When NdMn3V4O12 (Im-3) is calculated with r2SCAN+U (remark: 4f moments left out), the largest atomic magnetic moment is 3.65 μ_B, the saturation magnetisation μ_0M_s is 1.12 T and the energy gain of the FM state over the most stable alternative spin configuration is 21 meV per magnetic atom. We ran r2SCAN on monoclinic Ga2MnSi3 (No. 12) and found that its largest atomic magnetic moment is 2.68 μ_B, its saturation magnetisation μ_0M_s is 0.00 T, its absolute DOS spin polarization at EF is 0.00 % and its energy gain of the FM state over the most stable alternative spin configuration is -23 meV per magnetic atom. We ran r2SCAN on MnAl2Sn (Pmmn) and found that its largest atomic magnetic moment is 3.23 μ_B, its saturation magnetisation μ_0M_s is 0.00 T, its absolute DOS spin polarization at EF is 0.00 % and its energy gain of the FM state over the most stable alternative spin configuration is -102 meV per magnetic atom. We ran r2SCAN on hexagonal FeHf4C3 (No. 194) and found that its largest atomic magnetic moment is 2.42 μ_B, its saturation magnetisation μ_0M_s is 0.00 T, its absolute DOS spin polarization at EF is 0.00 % and its energy gain of the FM state over the most stable alternative spin configuration is -8 meV per magnetic atom. We ran r2SCAN+U on monoclinic VNbCa2O6 (No. 14) and found that its largest atomic magnetic moment is 1.47 μ_B, its saturation magnetisation μ_0M_s is 0.00 T and its energy gain of the FM state over the most stable alternative spin configuration is -5 meV per magnetic atom. When W2FePd (P4/nmm) is calculated with r2SCAN, the largest atomic magnetic moment is 3.08 μ_B, the saturation magnetisation μ_0M_s is 0.00 T, the absolute DOS spin polarization at EF is 0.00 % and the energy gain of the FM state over the most stable alternative spin configuration is -5 meV per magnetic atom. We ran r2SCAN on rhombohedral NbMg (No. 166) (remark: the magnetic order is undecided) and found that its largest atomic magnetic moment is 0.15 μ_B, its saturation magnetisation μ_0M_s is 0.07 T, its absolute DOS spin polarization at EF is 5 % and its energy gain of the FM state over the most stable alternative spin configuration is 2 meV per magnetic atom. When monoclinic VMgCuCaSe4 (No. 11) is calculated with r2SCAN (remark: the magnetic order is undecided), the largest atomic magnetic moment is 1.94 μ_B, the saturation magnetisation μ_0M_s is 0.14 T, the absolute DOS spin polarization at EF is 100 % and the energy gain of the FM state over the most stable alternative spin configuration is 0.0 meV per magnetic atom. When V2AuGe (P-1) is calculated with r2SCAN, the largest atomic magnetic moment is 1.56 μ_B, the saturation magnetisation μ_0M_s is 0.00 T and the absolute DOS spin polarization at EF is 3 %. We ran r2SCAN+U on orthorhombic VRu2O4F2 (No. 31) and found that its largest atomic magnetic moment is 1.39 μ_B, its saturation magnetisation μ_0M_s is 0.26 T, its absolute DOS spin polarization at EF is 31 % and its energy gain of the FM state over the most stable alternative spin configuration is 14 meV per magnetic atom. When monoclinic ZnVC (No. 12) is calculated with r2SCAN (remark: the magnetic order is undecided), the largest atomic magnetic moment is 0.14 μ_B, the saturation magnetisation μ_0M_s is 0.00 T, the absolute DOS spin polarization at EF is 1 % and the energy gain of the FM state over the most stable alternative spin configuration is 0.0 meV per magnetic atom. We ran r2SCAN on orthorhombic Co5W3B2 (No. 65) (remark: the magnetic order is undecided) and found that its largest atomic magnetic moment is 0.86 μ_B, its saturation magnetisation μ_0M_s is 0.00 T, its absolute DOS spin polarization at EF is 0.00 % and its energy gain of the FM state over the most stable alternative spin configuration is -12 meV per magnetic atom. We ran r2SCAN+rVV10 on Mn3CoP3 (Cmc21) and found that its largest atomic magnetic moment is 3.42 μ_B, its saturation magnetisation μ_0M_s is 0.00 T, its absolute DOS spin polarization at EF is 0.00 % and its energy gain of the FM state over the most stable alternative spin configuration is -64 meV per magnetic atom. We ran r2SCAN on cubic Fe2VTi3C (No. 227) and found that its largest atomic magnetic moment is 2.18 μ_B, its saturation magnetisation μ_0M_s is 0.14 T and its absolute DOS spin polarization at EF is 23 %. When K3RuNb2O6(BO3)2 (Ima2) is calculated with r2SCAN, the largest atomic magnetic moment is 1.40 μ_B, the saturation magnetisation μ_0M_s is 0.00 T and the energy gain of the FM state over the most stable alternative spin configuration is -70 meV per magnetic atom. When MnAlBO5 (P21/c) is calculated with r2SCAN+U, the largest atomic magnetic moment is 2.50 μ_B, the saturation magnetisation μ_0M_s is 0.00 T and the energy gain of the FM state over the most stable alternative spin configuration is -5 meV per magnetic atom. When cubic Mn7LiSe8 (No. 225) is calculated with r2SCAN (remark: the magnetic order is undecided), the largest atomic magnetic moment is 4.35 μ_B, the saturation magnetisation μ_0M_s is 0.00 T, the absolute DOS spin polarization at EF is 0.00 % and the energy gain of the FM state over the most stable alternative spin configuration is -31 meV per magnetic atom. When monoclinic Bi3Cr2 (No. 6) is calculated with r2SCAN+rVV10, the largest atomic magnetic moment is 2.92 μ_B, the saturation magnetisation μ_0M_s is 0.00 T and the absolute DOS spin polarization at EF is 3 %. We ran PBEsol on orthorhombic Fe10Mo2Tb (No. 71) (remark: 4f moments left out) and found that its largest atomic magnetic moment is 2.29 μ_B, its saturation magnetisation μ_0M_s is 1.17 T, its absolute DOS spin polarization at EF is 1 % and its energy gain of the FM state over the most stable alternative spin configuration is 6 meV per magnetic atom. As measured, Fe10Mo2Tb (ThMn12 type, I4/mmm) has a saturation moment per atom of 0.377 μB (4.2 K). When tetragonal RuCu2O4 (No. 76) is calculated with r2SCAN, the largest atomic magnetic moment is 1.22 μ_B, the saturation magnetisation μ_0M_s is 0.00 T and the energy gain of the FM state over the most stable alternative spin configuration is -36 meV per magnetic atom. We ran r2SCAN on BaMg2Fe2Cu2P4 (I4mm) and found that its largest atomic magnetic moment is 2.34 μ_B, its saturation magnetisation μ_0M_s is 0.00 T, its absolute DOS spin polarization at EF is 0.00 % and its energy gain of the FM state over the most stable alternative spin configuration is -109.9 meV per magnetic atom. We ran r2SCAN on hexagonal Co5Y (No. 191) and found that its largest atomic magnetic moment is 1.86 μ_B, its saturation magnetisation μ_0M_s is 1.12 T and its absolute DOS spin polarization at EF is 80 %. In the lab, it shows an ordered moment of 1.72 μB (for Co, polarized neutron diffraction) and a saturation magnetisation of 1.094 T (CaCu5 type). When cubic Ni12Fe8V3B6 (No. 225) is calculated with r2SCAN, the largest atomic magnetic moment is 2.36 μ_B, the saturation magnetisation μ_0M_s is 0.69 T and the absolute DOS spin polarization at EF is 18 %. When rhombohedral Cr4CH3 (No. 166) is calculated with r2SCAN, the largest atomic magnetic moment is 2.49 μ_B, the saturation magnetisation μ_0M_s is 0.00 T and the absolute DOS spin polarization at EF is 0.00 %. We ran r2SCAN on tetragonal Ir2FeMn5 (No. 123) and found that its largest atomic magnetic moment is 3.70 μ_B, its saturation magnetisation μ_0M_s is 0.67 T, its absolute DOS spin polarization at EF is 35 % and its energy gain of the FM state over the most stable alternative spin configuration is -348 meV per magnetic atom. We ran r2SCAN+U on tetragonal WCrO4 (No. 113) and found that its largest atomic magnetic moment is 2.49 μ_B, its saturation magnetisation μ_0M_s is 0.73 T and its energy gain of the FM state over the most stable alternative spin configuration is 6 meV per magnetic atom. When Fe2PdS4 (Imma) is calculated with r2SCAN+rVV10, the largest atomic magnetic moment is 3.37 μ_B, the saturation magnetisation μ_0M_s is 0.08 T, the absolute DOS spin polarization at EF is 11 % and the energy gain of the FM state over the most stable alternative spin configuration is -239 meV per magnetic atom. When triclinic HfNiCuO4 (No. 2) is calculated with r2SCAN+U, the largest atomic magnetic moment is 1.65 μ_B and the saturation magnetisation μ_0M_s is 0.05 T. We ran r2SCAN+U on rhombohedral CrPtZnO3 (No. 166) (remark: the magnetic order is undecided) and found that its largest atomic magnetic moment is 2.49 μ_B, its saturation magnetisation μ_0M_s is 0.50 T, its absolute DOS spin polarization at EF is 2 % and its energy gain of the FM state over the most stable alternative spin configuration is 0.0 meV per magnetic atom. We ran r2SCAN+U on tetragonal barium cuprate (BaCuO2) (No. 141) and found that its largest atomic magnetic moment is 0.55 μ_B, its saturation magnetisation μ_0M_s is 0.00 T and its energy gain of the FM state over the most stable alternative spin configuration is -166 meV per magnetic atom. We ran r2SCAN+U on monoclinic CrIn2O3 (No. 14) and found that its largest atomic magnetic moment is 2.38 μ_B and its energy gain of the FM state over the most stable alternative spin configuration is -29 meV per magnetic atom. When rhombohedral GaNi4CoTe2 (No. 166) is calculated with r2SCAN, the largest atomic magnetic moment is 1.54 μ_B, the saturation magnetisation μ_0M_s is 0.00 T, the absolute DOS spin polarization at EF is 0.00 % and the energy gain of the FM state over the most stable alternative spin configuration is -12.4 meV per magnetic atom.